Computed values

| formula | symmetry | case | lab value | theory | volume [Å³ per atom] |
|---|---|---|---|---|---|
| triclinic Mo$_2$RbO$_4$ | P$\bar{1}$ | - | - | r2SCAN meta-GGA | 14.3 |
| Ta3W5Mo4 | C2/m | - | - | DFT (PBEsol) | 16.0 |
| ScAl19As20 | P-4 | - | - | r2SCAN meta-GGA | 23.1 |
| monoclinic Mo$_4$SiB$_4$ | C2 | no spin | - | r2SCAN meta-GGA | 10.5 |
| RhSi | P21/c | - | volume 13.04 Å³/atom (diffraction) | r2SCAN meta-GGA | 13.7 |
| tetragonal MoTh$_2$O$_5$ | I4/m | - | - | r2SCAN meta-GGA | 14.4 |
| Hf3In2N2 | C2/m | - | - | r2SCAN meta-GGA | 16.4 |
| KWS3 | P-1 | no spin | - | r2SCAN+rVV10 | 25.2 |
| WFe2Be | Fm-3m | - | - | r2SCAN meta-GGA | 11.7 |
| tetragonal Ca$_2$As$_2$O$_7$ | P4$_1$2$_1$2 | - | - | r2SCAN meta-GGA | 13.4 |
| hexagonal MnSi$_2$ | P6$_2$22 | - | - | r2SCAN meta-GGA | 11.5 |
| monoclinic Zn$_2$Si$_5$O$_{12}$ | P2 | - | - | r2SCAN meta-GGA | 13.4 |
| trigonal Mo$_3$W$_{28}$N$_{48}$ | P31m | - | - | r2SCAN meta-GGA | 11.0 |
| triclinic Mo$_6$La$_3$PbO$_{24}$ | P1 | - | - | r2SCANh | 15.0 |
| HfMnHg | P4/nmm | - | - | r2SCAN meta-GGA | 18.9 |
| triclinic TlGa$_9$O$_{10}$H$_{10}$F$_{20}$ | P$\bar{1}$ | - | - | r2SCAN meta-GGA | 9.4 |
| cubic Ni$_3$CoZr$_4$Ge$_4$ | P$\bar{4}$3m | - | - | r2SCAN meta-GGA | 16.8 |
| AgCuZnGeSe4 | I-4 | - | - | HSE06 hybrid DFT | 23.6 |
| hexagonal HfSc$_2$Rb$_2$O$_6$ | P6$_3$/mcm | - | - | r2SCAN meta-GGA | 15.9 |
| triclinic KB$_2$C$_4$N | P1 | - | - | r2SCAN+rVV10 | 12.8 |
| hexagonal Mo$_3$Ca$_2$O$_8$ | P6$_3$mc | - | - | HSE06 hybrid DFT | 12.5 |
| monoclinic Cu$_4$CoGe | P2$_1$/m | no spin | - | r2SCAN meta-GGA | 11.6 |
| RuO4 | C2/c | - | - | optB86b-vdW | 15.4 |
| Cu16Cd7ZnSi8Te8S24 | Cm | no spin | - | r2SCANh | 21.0 |